r2SCAN run on Ba5OSe4 in Immm finished: cell volume per atom = 33.5 Å³/atom
LDA run on potassium hydrosulfide in P21/m, (001) in-plane biaxial strain of +1.2% (remark: doubtful: it relaxed to a cell whose proportions differ from the given one's by over 8%) finished: cell volume per atom = 21.0 Å³/atom
HSE06 run on SrZnPd4 in Cmmm finished: cell volume per atom = 18.5 Å³/atom
r²SCAN+D3(BJ) run on BaVSbO6 in P312 finished: cell volume per atom = 14.7 Å³/atom
HSE06 run on SrHfPt2 in Cmmm finished: cell volume per atom = 21.6 Å³/atom
MACE-MPA-0+D3(BJ) (machine-learned potential) run on germanium nitride in P31c finished: cell volume per atom = 12.6 Å³/atom
LDA run on TiPdSi in P-6m2 finished: cell volume per atom = 14.1 Å³/atom
MACE-MPA-0 (machine-learned potential) run on SrPdH6 in R-3m finished: cell volume per atom = 10.4 Å³/atom
HSEsol run on TiNbRu3Ga in Amm2, -3% uniaxial strain along [001] finished: cell volume per atom = 13.9 Å³/atom
HISS run on Ag4Pd4Ge in I4/mmm finished: cell volume per atom = 16.2 Å³/atom
SCAN run on face-centered cubic gold finished: cell volume per atom = 17.4 Å³/atom [observed: volume = 16.96 Å³/atom (diffraction)]
r2SCAN run on LuPd4In in F-43m finished: cell volume per atom = 17.6 Å³/atom
LDA run on CsMg4P3 in P4/mmm finished: cell volume per atom = 23.6 Å³/atom
PET-OMat-S (machine-learned potential) run on BeZnTe2 in P-4m2, +1.6% uniaxial strain along [110] finished: cell volume per atom = 26.2 Å³/atom
LDA run on CaPdZnGa2 in I-4m2 finished: cell volume per atom = 17.7 Å³/atom
PET-OMat-S (machine-learned potential) run on L12 MnNi3, uniaxial strain ∥ [001]: +2% finished: cell volume per atom = 11.3 Å³/atom [observed: unstrained MnNi3 (Pm-3m): volume = 11.60 Å³/atom (diffraction)]